Computed values

As measured, Sr2NiMoO6 (I4/m) has a band gap of 2.1 eV (nanostructure, optical absorption). PBE0 gives N substituting for O (4-fold site) in Sr2NiMoO6 (space group I4/m) (16.7% N) a calculated widest gap in the density of states around EF of 1.464 eV, a calculated HOMO-LUMO energy gap ΔEHL of 1.464 eV, a total spin magnetic moment of the cell of 1 μB and a maximum local spin moment of 0.967 μB.